Simulation summary

Cs2TiGe3O9 [P6_3/m]
functional: r2SCAN
volume per atom: 16 Å³ per atom
experiment: volume = 15.46 Å³/atom (diffraction)